DFT results

CaInSn2 (space group P4/mmm); PBEsol; average volume per atom: 25 A^3/atom
LiNbO3-type ZnTiO3 (space group R3c); HSE06; average volume per atom: 10 A^3/atom
Li2(NH3)CN2 (space group P1); r2SCAN+rVV10; εs: 4
LiLu2S3 (space group Immm); r2SCAN; average volume per atom: 19 A^3/atom
NaLaGe2Se4 (space group Cm); r2SCAN; average volume per atom: 27 A^3/atom
ThB2 (thorium diboride) (space group P6/mmm); r2SCAN, for the best-conducting or the mean polarisation; lowest plasmon energy (best-conducting or mean polarization): 16.84 eV
BiBO3 (bismuth orthoborate) (space group R3m); r2SCAN; ρ: 7.20 g/cm^3; decomposition energy ΔEd (compound minus competing phases): 44 meV per atom; cohesive energy: 5.31 eV per atom
CaNi2SiP (space group I4mm); r2SCAN; formation energy: -0.8 eV per atom
CaHf2S4 (space group P2/m); r2SCAN; photon-energy span of the optically clear window above the lowest-lying plasmon mode: 0.09 eV; width of the hyperbolic energy window: 1.07 eV; CIELAB chroma: 18; lightness in CIE L*a*b* colour space: 45; CIELAB a*: 10; CIELAB b*: -16
SrCu2O4 (space group Ibam); PBEsol; formation energy: -1.3 eV per atom
K2BaSnS4 (space group Cm); r2SCAN+rVV10; min ω_opt(Γ): 68 1/cm; highest Γ-point phonon frequency including LO–TO splitting: 358 1/cm
O1-lithium titanium disulfide; r2SCAN+rVV10; average volume per atom: 16 A^3/atom; vs experiment: volume 16.03 Å³/atom (diffraction)
TlTiSbO6 (space group P312); r2SCAN; electronic part of the relative permittivity (εel): 5.48; min ω_opt(Γ): 86 1/cm; highest Γ-point phonon frequency including LO–TO splitting: 706 1/cm; average frequency of the IR-active modes: 141 1/cm
ordered Hf0.5Ti0.5N (space group R-3m); LDA; absorption length at 30.4 nm (TDDFT): 5.7 nm; absorption length at 58.4 nm (TDDFT): 6.1 nm; TDDFT reflectance at 30.4 nm: 4.19 %; TDDFT reflectance at 58.4 nm: 23.5 %
Na3LuSb2F12 (space group P3); G0W0 with spin-orbit coupling; calculated band-gap energy: 7.6 eV
Li2YBiS4 (space group R-3m); PBE; formation energy: -1.3 eV per atom